First-principles data

PET-OMat-S (machine-learned potential) run on monoclinic In2AuSb3 [Cm], Cm ordering finished: transverse sound velocity vt of the polycrystalline aggregate = 0.906 km s⁻¹, Debye characteristic temperature from elastic data = 94.50 K
mBJ run on trigonal ScBiAl2O6 [P-3m1] finished: effective mass of electrons = 1.27 m_0
MACE-MPA-0 (machine-learned potential) run on cubic GeHfO4 [F-43m] finished: bulk modulus B0 = 93 GPa; vs observed: GeHfO4 (I41/a): bulk modulus = 242 GPa (high-pressure angle-dispersive powder X-ray diffraction)
DFT-HSE06 run on cubic InN [F-43m] finished: theoretical smallest direct gap = 0.351 eV; vs observed: band gap = 0.61 eV (zincblende, direct)
DFT (LDA) run on Zr2Se3S, sheet finished: theoretical smallest direct gap = 0.326 eV
optB88-vdW run on rhombohedral YSc3As4 [R-3m] finished: density of states N(E) averaged over approximately EF ± 0.2 eV = 0.126 states/eV per atom
PW91 run on PdNi3 [Cmmm], +1% uniaxial strain along [001], other dimensions held finished: density of states N(E) averaged over approximately EF ± 0.2 eV = 1.667 states/eV per atom, spin polarization near the Fermi level = -79.85 %, maximum site-projected spin moment = 0.772 Bohr magnetons
DFT-PBE run on hexagonal Nb3C2 [P6_3/mmc] finished: formation enthalpy = -0.39 eV per atom
rev-vdW-DF2 run on Ga2AsBr [R3m], -0.5% biaxial strain in the (0001) plane finished: lattice constant a = 4.024 Å, lattice parameter c = 24.02 Å, crystallographic density Dx = 4.350 g/cc, nearest-neighbor distance averaged over all atoms = 2.559 Å, d_min(Br–first shell) = 2.757 Å, d_max from Br to its first coordination shell = 2.757 Å
WC run on H3OCl, sheet finished: conduction band minimum below the vacuum level = 0.33 eV
DFT-PBE run on cubic RbPbBr3 [Pm-3m], at 2 GPa finished: average volume per atom = 39.0 Å3/atom
PET-OMat-S (machine-learned potential) run on HfS2, sheet, strained +1.5% along both in-plane axes finished: strain energy = 5.077 meV/atom, mean in-plane 2D stress (positive = tensile) = 1.350 N/m
DFT-PBE run on hexagonal MgCo6Ge2Si4 [P6/mmm] finished: maximum site-projected spin moment = 0.000 Bohr magnetons
DFT-PBE run on SbVSe4, sheet, keeping the SbNbSe4 lattice (remark: doubtful) finished: magnetic moment per atom = 0.14 μB/atom
DFT-PBEsol run on monoclinic Cd2ZnS3 [C2], (001) in-plane biaxial strain of +2% finished: average volume per atom = 23.0 Å3/atom
DFT-PBE run on Zr2N [P42/mnm] finished: c-axis resistivity–mean free path product = 8.683 10⁻¹⁶ Ω m²
PET-OMAD-S (machine-learned potential) run on tetragonal Ag6PAs [P4/mmm] finished: bulk modulus B0 = 110 GPa
DFT-PBEsol run on rhombohedral NaBiS2 [R-3m] (remark: doubtful: it includes the strain energy of another functional's geometry) finished: E − E(P4/mmm) = -88.90 meV/atom
PBE+D3(BJ) run on trigonal YBiTe2 [P3m1], +5.4% shear, axes [1-100] and [0001] (remark: doubtful) finished: density of states N(E) averaged over approximately EF ± 0.4 eV = 0.503 states/eV per atom
DFT-r2SCAN run on cubic SrTiO3 [Pm-3m], Pmmm initial structure finished: theoretical band gap = 2.37 eV; vs observed: band gap = 3.2 eV (powder, photoelectrochemical photocurrent spectrum)
DFT-PBE run on WMoTe4, sheet, +0.75% in-plane uniaxial strain perpendicular to the shortest lattice vector finished: theoretical band gap = 1.15 eV
SCAN run on tetragonal IrRh2Al [P4/mmm] finished: ⟨vF⟩ = 4.482 10⁵ m/s
MACE-MPA-0 (machine-learned potential) run on Ag3Pt3Si2 [Pmmm] finished: average volume per atom = 15.8 Å3/atom
DFT-PBE run on trigonal K3S2O [P3], +1.6% (0001) biaxial strain, out-of-plane dimension fixed finished: nearest-neighbor distance averaged over all atoms = 2.296 Å, d_min(K–first shell) = 2.699 Å, d_max from K to its first coordination shell = 2.779 Å
GW (G0W0 from PBE) run on tetragonal Bi2OTe2 [P4/nmm] finished: theoretical band gap = 0.92 eV
DFT-PBEsol run on orthorhombic Mg3SnSe2Te2 [Pmmm], [001] axis strained uniaxially by +2.25% finished: theoretical band gap = 0.00 eV
DFT-PBE run on rhombohedral YInO3 [R32] (remark: without LO-TO splitting) finished: highest Γ-point phonon frequency = 560 cm^-1; vs observed: YInO3 (P63cm): highest zone-centre phonon = 611 cm⁻¹ (powder, 295 K, Raman)
DFT-PBEsol run on trigonal BaCd2P2 [P-3m1] (remark: without LO-TO splitting) finished: highest Γ-point phonon frequency = 257 cm^-1; vs observed: highest zone-centre phonon = 262 cm⁻¹ (powder, Raman)
PBE+D3(BJ) run on orthorhombic Ga3AlP4 [Pmm2], [001] axis strained uniaxially by -2% finished: hole eff. mass (directional harmonic avg.) = 0.254 m_0, strain energy = 2.288 meV/atom, applied uniaxial stress (σ > 0 for tension) = -1.716 GPa
PBE+D2 run on tetragonal YAlN2 [P4/mmm] finished: formation enthalpy = -1.12 eV per atom
DFT-PBEsol run on Ag2CO3 [P21/m] finished: average volume per atom = 12.3 Å3/atom; vs observed: volume = 12.57 Å³/atom (diffraction)
DFT-PBEsol run on tetragonal Ga3PAs2 [I-4m2], keeping the Al3PAs2 lattice finished: hole eff. mass (directional harmonic avg.) = 0.110 m_0